DFT results

Eu5Pt2 in C2/c | r2SCAN | shear modulus of elasticity: 15 GPa | E: 40 GPa
ordered Hf0.125Zr0.875MoO4 in I-42m | r²SCAN+U | shear modulus of elasticity: 141 GPa | E: 361 GPa
SrRu3O9 in P21/m | r2SCAN | shear modulus of elasticity: 85 GPa | E: 209 GPa
Ta6Mo5Pt in Immm | r2SCAN | shear modulus of elasticity: 107 GPa | E: 280 GPa
Gd7BiNb8O32 in C2 | r2SCAN | shear modulus of elasticity: 58 GPa | E: 154 GPa
CoAl2F9 in P-3m1 | r2SCAN | shear modulus of elasticity: 60 GPa | E: 155 GPa
Pr2VSbO8 in I-4m2 | r2SCAN | shear modulus of elasticity: 40 GPa | E: 107 GPa
NaAu2Zn3 in P6/mmm | r2SCAN | shear modulus of elasticity: 25 GPa | E: 67 GPa
Pd3AuBi8 in R-3 | r2SCAN | shear modulus of elasticity: 17 GPa | E: 47 GPa
trigonal HfMo2O8 in P-31c | r²SCAN+U | shear modulus of elasticity: 19 GPa | E: 44 GPa
BaSnO3 in C2/c | r2SCAN | shear modulus of elasticity: 25 GPa | E: 65 GPa [experiment: BaSnO3 (Pm-3m): shear modulus = 99.9 GPa (polycrystal, 95% dense, ultrasonic pulse-echo); BaSnO3 (cubic, Pm-3m): Young's modulus = 244 GPa (ceramic, 298 K, about 95% dense)]
ScHf2Ga3 in Imm2 | r2SCAN | shear modulus of elasticity: 69 GPa | E: 173 GPa
RbMnO2 in P-1 | r2SCAN | shear modulus of elasticity: 21 GPa | E: 55 GPa
La17Sn6RuO36 in P1 | r2SCAN | shear modulus of elasticity: 32 GPa | E: 85 GPa
Sc2Ti2N3 in C2/m | r2SCAN | shear modulus of elasticity: 138 GPa | E: 332 GPa
Ca5ZnO6 in C2/m | r²SCAN+rVV10 | shear modulus of elasticity: 73 GPa | E: 183 GPa
Pb15BiSe16 in Im-3m | r²SCAN+rVV10 | shear modulus of elasticity: 23 GPa | E: 60 GPa
Ta5W3 in P4/mmm | r2SCAN | shear modulus of elasticity: 64 GPa | E: 177 GPa
Hf6C2N3 in P-31m | PBEsol | shear modulus of elasticity: 149 GPa | E: 367 GPa
ZnV3O8 in Iba2 | r²SCAN+U | shear modulus of elasticity: 46 GPa | E: 122 GPa
Rb2Tl2PbO6 in C2/m | r2SCAN | shear modulus of elasticity: 27 GPa | E: 72 GPa
TiIrZn in P-3m1 | r2SCAN | shear modulus of elasticity: 60 GPa | E: 164 GPa
CsHg2Pb4 in Cmmm | r²SCAN+rVV10 | shear modulus of elasticity: 9 GPa | E: 24 GPa
TiNi2Cu in Pmmn | r²SCAN+rVV10 | shear modulus of elasticity: 75 GPa | E: 199 GPa